{"formula": "Ag2Zr2Zn", "sg": "I4/mmm", "xc": "LDA", "energy of formation [eV/atom]": -0.16}
{"formula": "NaBiZr2O6", "sg": "Imm2", "xc": "SCAN+rVV10", "energy of formation [eV/atom]": -2.88}
{"formula": "tetragonal HfNb2N", "sg": "P4/nmm", "xc": "r2SCAN", "energy of formation [eV/atom]": -0.90}
{"formula": "Mg5CdS6", "sg": "C2/m", "xc": "r2SCAN", "energy of formation [eV/atom]": -1.53}
{"formula": "trigonal Ni3AuSn2", "sg": "P-3m1", "xc": "LDA", "energy of formation [eV/atom]": -0.11}
{"formula": "tetragonal KAgC2", "sg": "P4/mmm", "xc": "LDA", "energy of formation [eV/atom]": 0.56}
{"formula": "Rb2ZnH4", "sg": "I4/mmm", "xc": "PET-MAD-S 1.6 (machine-learned potential)", "energy of formation [eV/atom]": -0.17}
{"formula": "Mg6PdIn2", "sg": "P-62m", "xc": "r2SCAN", "energy of formation [eV/atom]": -0.28}
{"formula": "tetragonal AuSb", "sg": "I4/mmm", "xc": "PET-MAD-S 1.6 (machine-learned potential)", "energy of formation [eV/atom]": 0.04}
{"formula": "rhombohedral MgInGaHfO6", "sg": "R3", "xc": "MACE-MPA-0 (machine-learned potential)", "energy of formation [eV/atom]": -2.55}
{"formula": "monoclinic Ba2SeS2", "sg": "C2/m", "xc": "r2SCAN+D4", "energy of formation [eV/atom]": -1.95}
{"formula": "tetragonal CsAgHgSe2", "sg": "I-4m2", "xc": "r2SCAN", "energy of formation [eV/atom]": -0.64}
{"formula": "tetragonal BaSnN2", "sg": "P4/nmm", "xc": "MS1", "energy of formation [eV/atom]": -0.24}
{"formula": "monoclinic MgCdHgZnO4", "sg": "Cm", "xc": "SCAN", "remark": "doubtful: it includes the strain energy of another functional's geometry", "energy of formation [eV/atom]": -1.48}
{"formula": "monoclinic Cu4Ge2SeSTe4", "sg": "Cm", "xc": "PET-OMAD-S (machine-learned potential)", "energy of formation [eV/atom]": -0.11}
{"formula": "triclinic Sr4MgZnAl2In4", "sg": "P1", "xc": "LDA", "energy of formation [eV/atom]": -0.44}
{"formula": "tetragonal Na2TlNbO4", "sg": "I-42m", "xc": "GAM", "energy of formation [eV/atom]": -1.81}
{"formula": "Sr2RhGaN", "sg": "P4/mmm", "xc": "PBEsol", "energy of formation [eV/atom]": -0.49}
{"formula": "tetragonal HfTa2CN2", "sg": "I4mm", "xc": "r2SCAN", "energy of formation [eV/atom]": -1.22}
{"formula": "triclinic In3GaS2Se4", "sg": "P1", "xc": "PBEsol", "energy of formation [eV/atom]": -0.52}
{"formula": "cubic MgPtNiAl", "sg": "F-43m", "xc": "HSE06", "energy of formation [eV/atom]": -0.79}
{"formula": "V2Cu2C", "sg": "R-3m", "xc": "HSE06", "energy of formation [eV/atom]": -0.20}
{"formula": "orthorhombic BaCaLa2O5", "sg": "Immm", "xc": "r2SCAN+D3(BJ)-ATM", "energy of formation [eV/atom]": -3.31}
{"formula": "tetragonal LaPdZnPb2", "sg": "I-4m2", "xc": "PET-OMAD-S (machine-learned potential)", "energy of formation [eV/atom]": -0.34}
{"formula": "monoclinic Ga3NSbAs", "sg": "Cc", "xc": "HSE06", "energy of formation [eV/atom]": -0.16}
{"formula": "monoclinic BiSb3STe5", "sg": "Pm", "xc": "HSE06+D3(BJ)", "energy of formation [eV/atom]": -0.19}
{"formula": "rhombohedral TlSbF6", "sg": "R-3", "xc": "HSE06", "energy of formation [eV/atom]": -2.37}
{"formula": "AgInSeTe", "sg": "I212121", "xc": "r2SCAN+SOC", "remark": "doubtful: it includes the strain energy of another functional's geometry", "energy of formation [eV/atom]": -0.44}
{"formula": "cubic Zr3TiAg4In4", "sg": "P-43m", "xc": "r2SCAN", "energy of formation [eV/atom]": -0.09}
{"formula": "monoclinic MgNb2O6", "sg": "C2/m", "expt.": "MgNb2O6 (Pbcn): formation enthalpy = -2576 kJ/mol (powder, DSC heat of reaction of MgO with Nb2O5)", "xc": "PBEsol", "energy of formation [eV/atom]": -2.73}
{"formula": "MgCu2ZnGa2", "sg": "P-3m1", "xc": "HSE06", "energy of formation [eV/atom]": -0.08}
{"formula": "trigonal Ra2ZnF6", "sg": "P-3m1", "xc": "r2SCAN+D3(BJ)-ATM", "energy of formation [eV/atom]": -3.64}